At the MACE-MPA-0 (machine-learned potential) level, rutile cobalt difluoride (remark: not the ground state) shows a volume per atom of 12.4 Å³ per atom. When it is measured, the volume is 11.69 Å³/atom (diffraction).

According to DFT (PBEsol), PdRuCo8 (P2/m) has a volume per atom of 11.2 Å³ per atom.

At the SevenNet-0 (machine-learned potential) level, BeAl (P-6m2) (at 8 GPa) shows a volume per atom of 12.0 Å³ per atom.

At the DFT (PBEsol) level, Mg4CuO5 (I4/mmm) ((001) in-plane biaxial strain of -1%) shows a volume per atom of 9.2 Å³ per atom.

According to GFN1-xTB (tight binding), TiO2 (titanium(IV) oxide) (P3221) ((0001) in-plane biaxial strain of +2.4%) has a volume per atom of 17.3 Å³ per atom. Measurements on unstrained TiO2 (P42/mnm) find a volume of 10.39 Å³/atom (diffraction).

At the MACE-MPA-0 (machine-learned potential) level, SrZrO3 (strontium zirconium oxide) (Pm-3m) (at 20 GPa) shows a volume per atom of 13.3 Å³ per atom. As measured, SrZrO3 (Pnma) at ambient pressure has a volume of 13.79 Å³/atom (diffraction).

At the DFT (PBE) level, BP (boron monophosphide) (R-3m) shows a volume per atom of 11.8 Å³ per atom. Experimentally, BP (F-43m) has a volume of 11.77 Å³/atom (diffraction).

At the MACE-MPA-0+D3(BJ) (machine-learned potential) level, InAlO3 (R3c) shows a volume per atom of 10.3 Å³ per atom.

According to PET-MAD-S 1.6+D3(BJ) (machine-learned potential), Al2SeS (P63mc) has a volume per atom of 23.3 Å³ per atom.

According to DFT (PBE), Ge (germanium) has a volume per atom of 24.0 Å³ per atom. In experiments on it, the volume is 22.63 Å³/atom (diffraction).

At the DFT (LDA) level, SiC3 (P-4m2) ((001) in-plane biaxial strain of +4.5%) shows a volume per atom of 8.4 Å³ per atom.

According to PBE+U, Pb2CoTeO6 (P21/c) has a volume per atom of 13.3 Å³ per atom. As measured, Pb2CoTeO6 (Fm-3m) has a volume of 12.82 Å³/atom (diffraction).